DFT results

compound; symmetry; case; method; remark; result; measured
tetragonal Zr₂CN; P4/mmm; +2.25% strain along the [100] axis, no transverse cell relaxation; vdW-DF-cx; without LO-TO splitting; highest zone-center phonon 522 cm⁻¹; -
rhombohedral InAlO₃; R-3c; -; SevenNet-l3i5 (machine-learned potential); -; "elastic constant C44 86.59 GPa; Poisson's ratio (Hill average) 0.341; longitudinal speed of sound in a polycrystal 6.407 km/s; transverse speed of sound in a polycrystal 3.148 km/s; elastic Debye temperature 484.4 K"; -
B1 lithium chloride; -; (110) biaxial strain, ε = +2%; r2SCAN meta-GGA; -; volume 17.2 Å³ per atom; unstrained LiCl (Fm-3m): volume 17.00 Å³/atom (diffraction)
rock salt zirconium(III) nitride; -; -; GGA-PBE; -; density of states within about 0.4 eV of the Fermi level 0.311 states/eV per atom; -
NaCl-type sodium bromide; -; -3.6% biaxial strain in (001), no Poisson relaxation; AM05; -; "lowest optical phonon at the zone centre (negative if imaginary) 118.6 cm⁻¹; mean electronic relative permittivity 2.924; long-wavelength refractive index (mean over directions) 1.710; birefringence (extraordinary less ordinary index) 0.003"; "unstrained NaBr (Fm-3m): refractive index 1.64 (single crystal, at 589.3 nm); unstrained NaBr (rocksalt, Fm-3m): electronic permittivity 2.6 (long-wavelength electronic)"
Sc8P3I3; C2/m; -1.5% uniaxial strain along [001]; vdW-DF2; -; density of states within about 0.4 eV of the Fermi level 0.828 states/eV per atom; -
Hf3S4Se2; Cm; -1% biaxial strain in the (010) plane; SevenNet-0+D3(BJ) (machine-learned potential); -; "energy relative to the unstrained cell 1.320 meV/atom; mean in-plane stress, positive in tension -0.988 GPa"; -
fresnoite (Ba₂TiSi₂O₈); -; -2.25% biaxial strain in (100), no Poisson relaxation; DFT-LDA; -; "mean distance to the nearest neighbour 1.767 Å; shortest distance from Si to its first shell of neighbours 1.581 Å; longest distance from Si to its first shell of neighbours 1.643 Å"; -
α-Cs3Sb2Cl9; P321; -; r2SCAN meta-GGA; -; calculated smallest direct gap 2.538 eV; Cs3Sb2Cl9 (orthorhombic beta phase, Pnma): optical gap 2.86 eV (UV-vis absorption)
molybdic oxide; -; isolated sheet, in-plane εxx = εyy = +1.5%; GGA-PBEsol; -; calculated smallest direct gap 2.769 eV; -
rhombohedral copper thiogallate; R-3m; -; GGA-PBEsol; -; lowest optical phonon at the zone centre (negative if imaginary) 106.8 cm⁻¹; -
HgS2; Pa-3; -; GGA-PBE; -; lowest optical phonon at the zone centre (negative if imaginary) 13.23 cm⁻¹; -